r²SCAN run on NbGe2O6 in P-31m finished: lattice parameter a = 4.873 Å, unit cell dimension c = 4.452 Å, theoretical density = 6.059 g/cm3, nearest-neighbor distance averaged over all atoms = 1.919 Å
rVV10 run on cubic P (phosphorus) in Pm-3m, at 10 GPa finished: average DOS within approximately ±0.2 eV of the Fermi level = 0.309 states/eV per atom, ⟨v_F⟩ = 15.74 10⁵ m/s
LDA run on trigonal Co1 Pd2 Si4 Ti2 in P-3m1 finished: atomic volume = 14.9 Å³/atom
r²SCAN run on cubic Ba1 Bi1 Hg1 Na1 in F-43m, +1% biaxial strain in the (111) plane finished: atomic volume = 34.0 Å³/atom
PBEsol run on rhombohedral silver bismuth selenide in R-3m (remark: doubtful: the gap is so narrow that the bands may be crossed or inverted) finished: calculated energy gap = 0.04 eV [measured: AgBiSe2 (P-3m1): band gap = 0.6 eV (at an unstated temperature)]
r²SCAN run on Ni2AuAgIn4 in P2/m finished: mean In-site bond distance (CN = 6) = 2.754 Å
HSE06 run on monoclinic Cd4 Pb6 S5 Se4 Te1 in Pm, -4.5% uniaxial strain along [100] finished: calculated energy gap = 0.99 eV
PBEsol run on epsilon-iron, +3% uniaxial strain along [1-100] finished: calculated energy gap = 0.00 eV [measured: unstrained Fe (Im-3m): band gap = 0 eV (a metal, no gap)]
r²SCAN run on NbIrSi in Pnma finished: calculated energy gap = 0.00 eV
optB86b-vdW run on CaAuBi in P63mc finished: atomic volume = 26.0 Å³/atom [measured: CaAuBi (F-43m): volume = 26.80 Å³/atom (diffraction)]
LAK run on rhombohedral Ag1 In1 Se1 Te1 in R3m, +2.4% biaxial strain in the (0001) plane, other dimensions held (remark: doubtful) finished: ⟨v_F⟩ = 3.143 10⁵ m/s
HSE06 run on tetragonal Cu1 Hf1 Ti2 in P4/mmm finished: calculated energy gap = 0.00 eV
HISS+SOC run on Mg2AgF5 in Cmcm, +2% biaxial strain in the (001) plane finished: calculated lowest direct band-gap energy E_dir = 5.261 eV, strain energy per atom = 4.105 meV atom⁻¹, ⟨σ_∥⟩ (tension positive) = 2.574 GPa
HSE06 run on HfPtMn in I4mm finished: average DOS within approximately ±0.4 eV of the Fermi level = 0.462 states/eV per atom, maximum local spin moment = 4.213 Bohr magnetons
PBEsol run on orthorhombic Ca3 F2 Sn1 in Cmcm, at 2 GPa (remark: doubtful) finished: m_h* (harmonic average over directions) = 0.952 m₀
HSE06 run on γ-tellurium dioxide, +1% uniaxial strain along [001] finished: distance from oxygen to the furthest atom in its first coordination sphere = 2.070 Å, mean ε_trans = -0.190 %